First-principles data

GGA-PBE run on CoNi7Al8 (space group Pmmm), -1% biaxial strain in the (001) plane finished: total magnetic moment per atom = 0.04 μ_B/atom
GGA-PBE run on KLiNb2O6 (space group R3) finished: a = 5.357 Å, length of lattice vector c = 18.80 Å, ρ = 3.496 g/cm³, average nearest-neighbor distance = 1.989 Å, d_min(K–first shell) = 2.718 Å, longest K bond length in the first coordination shell = 2.866 Å
GGA-PBE run on RuNiAl2 (space group P4/mmm), +1.6% biaxial strain in the (001) plane, other dimensions held finished: average nearest-neighbor distance = 2.585 Å, d_min(Al–first shell) = 2.582 Å, longest Al bond length in the first coordination shell = 3.050 Å
GGA-PBE run on ordered Ga0.5Al0.5N (space group R3m) finished: theoretical band-gap energy = 2.51 eV
r²SCAN run on Cd2SSe (space group P-4m2), -1.5% biaxial strain in the (001) plane finished: mean atomic volume = 26.9 Å³ per atom
r²SCAN run on TaWMo2Si8 (space group Pmmm) finished: longest Si bond length in the first coordination shell = 2.665 Å
r2SCAN+rVV10 run on NbMoPt6 (space group P-6m2), +2% uniaxial strain along [0001], other dimensions held finished: electronic DOS in a window of about ±0.2 eV centered on the Fermi energy = 0.521 states/eV per atom
HSE06@PBE run on B6N5As (space group P-62m) finished: theoretical band-gap energy = 1.51 eV
GGA-PBEsol run on VW3 (space group Cmmm), -0.5% biaxial strain in the (001) plane finished: longest W bond length in the first coordination shell = 3.152 Å, out-of-plane strain ε⊥ for the (001) orientation = 0.461 %
GGA-PBEsol run on SnZrO3 (space group Pm-3m) finished: mean atomic volume = 14.1 Å³ per atom
Stillinger-Weber (force field) run on zinc sulfide (ZnS) (space group P3m1), -2.4% biaxial strain in the (0001) plane finished: mean atomic volume = 19.4 Å³ per atom [expt.: unstrained ZnS (4-layer polytype, P63mc): volume 19.81 Å³/atom (diffraction)]
GGA-PBE run on ordered PbS0.2Se0.8 (space group Immm), +3.6% uniaxial strain along [001], other dimensions held finished: hole effective mass (harmonic mean over directions) = 0.154 m_0, ΔE vs. the undeformed cell = 9.117 meV atom⁻¹, uniaxial stress (tension positive) = 2.691 GPa
LDA run on ordered Cd0.8Zn0.2O (space group R-3m), -0.8% biaxial strain in the (0001) plane finished: mean atomic volume = 11.9 Å³ per atom
GGA-PBE run on ordered Sr0.5Ca0.5O (space group R-3m) finished: electron effective mass m* = 0.56 m_0
GGA-PBE run on PtPdSi (space group P-62m), -0.5% biaxial strain in the (0001) plane finished: wavenumber of the lowest-lying optical phonon at the Brillouin zone centre (negative if imaginary) = 50.17 1/cm
PET-OMAD-S (machine-learned potential) run on cubic aluminum phosphide finished: Voigt–Reuss–Hill shear modulus = 42.90 GPa, isotropic Young's modulus in the Voigt–Reuss–Hill (VRH) scheme = 109.7 GPa, energy difference ΔE with respect to the wurtzite phase = -4.23 meV atom⁻¹, νH = 0.279, theoretical Vickers hardness (Hv, empirical model) = 6.477 GPa, longitudinal wave speed cL in a polycrystal = 7.716 km s⁻¹ [expt.: microindentation hardness 5.5 GPa]
r²SCAN run on hexagonal nickel antimonide finished: electronic DOS in a window of about ±0.2 eV centered on the Fermi energy = 0.486 states/eV per atom, average Fermi velocity = 6.378 10⁵ m/s
GGA-PBE run on InGaO3 (space group Cm), -1.5% biaxial strain in the (100) plane finished: ΔE vs. the undeformed cell = 3.059 meV atom⁻¹, mean in-plane stress σ∥ (positive = tensile) = -2.542 GPa
GGA-PBE run on ordered Si0.5Sn0.5 (space group R3m), -2% biaxial strain in the (0001) plane finished: hole effective mass (harmonic mean over directions) = 0.095 m_0, ΔE vs. the undeformed cell = 9.733 meV atom⁻¹, mean in-plane stress σ∥ (positive = tensile) = -2.850 GPa
LDA run on cobalt (Co) (space group Fd-3m) finished: electronic DOS in a window of about ±0.2 eV centered on the Fermi energy = 1.454 states/eV per atom, electron spin polarization in an energy window around EF = -65.19 %, maximum spin magnetic moment on a single atom = 1.753 μ_B [expt.: Co (P63/mmc): ordered moment 1.71 μB (powder, for Co)]
PBE+U run on Rb4NaFeO4 (space group Pmmn) finished: a = 7.621 Å, b-axis length = 9.077 Å, length of lattice vector c = 6.611 Å
PET-OMat-S (machine-learned potential) run on PtCuSn2 (space group P-3m1), +1% biaxial strain in the (0001) plane finished: ΔE vs. the undeformed cell = 1.753 meV atom⁻¹, mean in-plane stress σ∥ (positive = tensile) = 1.411 GPa
GGA-PBEsol run on norsethite BaMgC2O6 (space group R-3c), at 16 GPa finished: electron effective mass m* = 1.00 m_0
GGA-PBE run on PbSn2Se3 (space group P-3m1) finished: a = 4.317 Å, length of lattice vector c = 10.60 Å, ρ = 6.615 g/cm³, average nearest-neighbor distance = 3.043 Å
WC run on half-Heusler PdMnSb (space group F-43m) finished: electronic DOS in a window of about ±0.2 eV centered on the Fermi energy = 0.290 states/eV per atom, average Fermi velocity = 7.678 10⁵ m/s, electron spin polarization in an energy window around EF = 54.79 %, maximum spin magnetic moment on a single atom = 3.868 μ_B [expt.: ordered moment 3.95 μB (half-Heusler, for Mn, spin moment only, XMCD sum rules)]
WC run on silver indium tungstate (AgInW2O8) (space group P2/c), -2.4% biaxial strain in the (001) plane, other dimensions held finished: theoretical band-gap energy = 1.77 eV [expt.: AgInW2O8 (P2/c): band gap 3.12 eV (nanostructure, UV-vis diffuse reflectance)]
LDA run on diamond cubic Si (space group Fd-3m) finished: Voigt–Reuss–Hill shear modulus = 61.42 GPa, isotropic Young's modulus in the Voigt–Reuss–Hill (VRH) scheme = 150.9 GPa, elastic stiffness constant C11 = 154.6 GPa, elastic stiffness constant C12 = 61.56 GPa, elastic stiffness constant C44 = 73.98 GPa [expt.: shear modulus 65 GPa, Young's modulus 169 GPa (along cantilever length), C11 167.4 GPa (diamond structure, elastic wave velocity), C12 63.9 GPa (diamond, 300 K), C44 80 GPa (cubic, single crystal, 298 K, adiabatic)]
GGA-PBE run on CoNi3Ge2Si2 (space group P4mm) finished: electronic DOS in a window of about ±0.2 eV centered on the Fermi energy = 0.223 states/eV per atom
GGA-PBEsol run on CdZnSe2 (space group P-4m2) finished: wavenumber of the lowest-lying optical phonon at the Brillouin zone centre (negative if imaginary) = 52.52 1/cm
SevenNet-l3i5 (machine-learned potential) run on ScGaO3 (space group R32), -2.4% biaxial strain in the (0001) plane finished: mean atomic volume = 10.7 Å³ per atom
GGA-PBE run on V2ZrTi2N5 (space group Cm) finished: electronic DOS in a window of about ±0.2 eV centered on the Fermi energy = 0.618 states/eV per atom
r²SCAN run on NbFeBi (space group F-43m), on the lattice of NbFeSb finished: total magnetic moment per atom = 0.00 μ_B/atom